DFT results

With PBE+D3(BJ), we obtain for VSn3S8 in P2/m (-0.75% uniaxial strain along [100]) a unit-cell edge length a of 6.255 angstrom, a lattice parameter b of 3.573 angstrom, a c of 11.29 angstrom, a density of 4.368 g/cm³, a mean distance to the closest neighbouring atom of 2.489 angstrom and a shortest S–X distance (X in the first shell) of 2.358 angstrom.
With r2SCAN, we obtain for BaAgAs in P6_3/mmc an E_f of -0.95 eV per atom.
Calculations on Al3B3N5Sb in P3m1 with rev-vdW-DF2 (remark: doubtful: the cells may differ in a second way, such as a distortion that only some of them made, so their differences needn't come from the stated change) yield a density of 3.996 g/cm³, a mean distance to the closest neighbouring atom of 1.763 angstrom, a unit-cell edge length a of 2.895 angstrom, a c of 17.47 angstrom and a Sb-site bond length averaged over the 3 nearest neighbours of 2.416 angstrom.
Calculations on FePt3 in P4/mmm (at 4.5 GPa) with MEAM (force field) yield a volume per atom of 14.0 A^3/atom. As measured, FePt3 (Pm-3m) at ambient pressure has a volume of 14.42 Å³/atom (diffraction).